Simulation summary

crystal; space group; system; experiment; method; remark; result
Pb3Ge; C2/m; -; -; LDA; without LO-TO splitting; highest phonon wavenumber at q = 0 (without LO–TO splitting) 113 cm-1
InSb4AlN6; P3m1; -; -; PBE; doubtful: it includes the strain energy of another functional's geometry; E_form 0.41 eV/atom
CoPdGeSi; Pm; -; -; PET-OMat-S (machine-learned potential); -; bulk elastic modulus 152 GPa
W2TeO9; Cm; -; -; HSEsol; doubtful: it includes the strain energy of another functional's geometry; configurational energy (Cmmm ordering taken as zero) -16.26 meV per atom
Ni3Cu2Al5; P4/mmm; +3% strain along [110], no Poisson relaxation; -; PET-OMat-S (machine-learned potential); -; "strain energy E_s 8.188 meV per atom; longitudinal stress in uniaxial tension (+) or compression (−) 6.735 GPa"
Ag2LiScCl6; Fm-3m; -; -; PBE; -; electron effective mass m* 0.37 mₑ
zirconium germanate (ZrGeO4); Pmma; -; ZrGeO4 (I41/a): volume = 10.41 Å³/atom (diffraction); RPBE; -; cell volume per atom 13.3 A^3/atom
Sr2SnTiO6; P4/mmm; initial space group P4/mmm; -; LDA; doubtful: it includes the strain energy of another functional's geometry; E_form -3.04 eV/atom
TiAs; Fm-3m; -3% biaxial strain in the (001) plane; -; PET-OMat-S (machine-learned potential); without LO-TO splitting; highest phonon wavenumber at q = 0 (without LO–TO splitting) 309 cm-1
In3PAs2; C222; -; -; r²SCAN+rVV10; -; electron effective mass m* 0.03 mₑ
NbW3S7Se; Pm; uniaxially strained by +1.5% along [010]; -; PBE+D3(BJ); doubtful; near-Fermi-level density of states (DOS, window half-width ≈ 0.4 eV) 0.231 states/eV per atom
Pt4S3Se4Te; Pm; -; -; rev-vdW-DF2; doubtful: the gap is so narrow that the bands may be crossed or inverted; theoretical direct band gap 0.320 eV